Computed values

At the DFT (r2SCAN) level, RbRhF6 in R-3m shows a net magnetic moment of 0.25 μB per atom. In experiments on Co (P63/mmc), the saturation moment per atom is 1.72 μB (single crystal, Magnetization curves down to 2.4 K). According to mBEEF, hcp Co in P6_3/mmc, hexagonal has a net magnetic moment of 1.70 μB per atom. According to DFT (PBEsol), AlCo3Ti2 in P4/mmm, tetragonal has a net magnetic moment of 0.31 μB per atom. According to TM, MnRh2Sb in Fm-3m, cubic (on the lattice of MnCo2Sb) has a net magnetic moment of 1.15 μB per atom. At the HISS level, CoCuRh4Ti6 in I4/mmm, tetragonal (remark: doubtful) shows a net magnetic moment of 0.47 μB per atom. At the DFT (r2SCAN) level, FeIn2 in Fmmm, orthorhombic (remark: not the ground state) shows a net magnetic moment of 0.00 μB per atom. According to BEEF-vdW, AgNi2Sb in Fm-3m, cubic (on the lattice of Ni2CuSb) has a net magnetic moment of 0.00 μB per atom. At the DFT-LDA level, CaIrFeGe2 in F222 shows a net magnetic moment of 0.23 μB per atom. According to rMS-RPBEl, AuNi in P4/nmm, tetragonal has a net magnetic moment of 0.34 μB per atom. In experiments on unstrained MnNi3 (Cu3Au(L1_2) type, ordered, Pm-3m), the saturation moment per atom is 1.1 μB (extrapolated to 0 K, highest reported value). According to LDA (VWN), Cu3Au-type MnNi3 (-2% uniaxial strain along [110]) has a net magnetic moment of 1.08 μB per atom. At the HISS level, OSe2VY in C2/m, monoclinic (at 2.5 GPa) shows a net magnetic moment of 0.40 μB per atom. At the DFT-LDA level, CaMnSn in P4/nmm (remark: not the ground state) shows a net magnetic moment of 1.33 μB per atom. According to BEEF-vdW, CuNiRh in P4mm, tetragonal has a net magnetic moment of 0.43 μB per atom. According to DFT (r2SCAN), Ni3YZn2 in P6/mmm, hexagonal (on the lattice of YNi3Cu2) has a net magnetic moment of 0.00 μB per atom. At the SCAN level, BCoFe in Ima2, orthorhombic shows a net magnetic moment of 1.23 μB per atom. In the lab, unstrained O3RuSr (orthorhombic) shows a saturation moment per atom of 0.28 μB (low temperature). At the hybrid DFT (HSE06) level, tetragonal O3RuSr in I4/mcm, tetragonal (-2% uniaxial strain along [001]) shows a net magnetic moment of 0.40 μB per atom. According to hybrid DFT (HSE06), Br5NiTl2 in I4mm, tetragonal has a net magnetic moment of 0.12 μB per atom. At the optB86b-vdW level, ordered RhCo2Al0.5Ga2.5 in I4/mmm, tetragonal shows a net magnetic moment of 0.07 μB per atom. According to DFT (r2SCAN), FeRh2Sc3 in P4/mmm, tetragonal has a net magnetic moment of 0.25 μB per atom. At the HISS level, AgNi2Ga in P4/mmm (on the lattice of PdNi2Ga) (remark: doubtful: it relaxed to a cell whose proportions differ from the given one's by over 8%) shows a net magnetic moment of 0.22 μB per atom. At the PBEsol+SOC level, CoS3Ti2 in P6_322, hexagonal (remark: not the ground state) shows a net magnetic moment of 0.47 μB per atom. At the HSE12 level, GeMn2Pt in P4/mmm, tetragonal (-3.6% uniaxial strain along [100], other dimensions held) shows a net magnetic moment of 2.16 μB per atom. According to DFT (PBEsol), VFeCoGa in F-43m (-0.8% biaxial strain in the (001) plane) has a net magnetic moment of 0.24 μB per atom. According to DFT (r2SCAN), AlErO3 in R-3c, rhombohedral has a net magnetic moment of 0.60 μB per atom. According to r2SCAN+rVV10, B2 AlFe has a net magnetic moment of 0.38 μB per atom. At the DFT (r2SCAN) level, TaVPt6 in Cmmm (+2.4% biaxial strain in the (001) plane) shows a net magnetic moment of 0.16 μB per atom. According to DFT (PBEsol), BaLaO4Ru in I4mm, tetragonal has a net magnetic moment of 0.06 μB per atom. According to DFT (PBEsol), MoO6TaV2 in R3, rhombohedral (at 7.5 GPa) (remark: doubtful: it relaxed to a cell whose proportions differ from the given one's by over 8%) has a net magnetic moment of 0.30 μB per atom. At the DFT (r2SCAN) level, CoPdZr4 in P4/mmm, tetragonal shows a net magnetic moment of 0.20 μB per atom. As measured, unstrained CoPt (P4/mmm) has a net moment of 1.2 μB/atom. At the hybrid DFT (HSE06) level, L10 CoPt in P4/mmm (+2.4% uniaxial strain along [110], other dimensions held) shows a net magnetic moment of 1.28 μB per atom. At the r2SCAN+SOC level, hexagonal FeInO3 (remark: not the ground state) shows a net magnetic moment of 1.00 μB per atom. According to LDA (VWN), Co6LuScTi4 in I4/mmm, tetragonal has a net magnetic moment of 0.00 μB per atom.